Formula	Space group	System	Method	Remark	ΔE$_{f}$ [eV atom⁻¹]	observed
Au$_{2}$Se$_{4}$SnZn	Ama2	-	PET-OMAD-S (machine-learned potential)	-	-0.2	-
F$_{8}$GeSi	C2/m	-	r2SCAN+rVV10	doubtful: it relaxed to a cell whose proportions differ from the given one's by over 8%	-2.9	-
C$_{2}$Ge$_{2}$Si$_{3}$Sn	Cm	-	PBE	-	0.2	-
HfO$_{8}$Ta$_{2}$Ti	Cmmm	-	SevenNet-l3i5 (machine-learned potential)	-	-2.9	-
CdHgSeTe	P3m1	-	PET-OMAD-S (machine-learned potential)	-	-0.3	-
CaNb$_{2}$O$_{6}$Sr	P4/mmm	-	LDA	doubtful: it includes the strain energy of another functional's geometry	-3.2	-
Cr$_{2}$F$_{8}$InLi	I422	moments aligned ferromagnetically	PBE	-	-2.4	-
N$_{2}$TiZr	P4/mmm	-	PET-MAD-S 1.6 (machine-learned potential)	-	-1.9	-
Mo$_{3}$N$_{4}$W	P2/m	-	r2SCAN+D3(BJ)-ATM	doubtful: it includes the strain energy of another functional's geometry	-0.5	-
SiSe2	P3121	-	PBEsol	-	-0.3	SiSe2 (phase not stated): formation enthalpy -177.6 kJ/mol (single crystal, 298.15 K, fluorine combustion calorimetry)
CdHgSe$_{2}$	P3m1	-	PBE	-	-0.4	-
LuS	F$\bar{4}$3m	-	r2SCAN	-	-1.7	LuS (Fm-3m): formation enthalpy -416.6 kJ/mol (powder, 298 K, Knudsen effusion mass spectrometry with Gibbs-Duhem integration)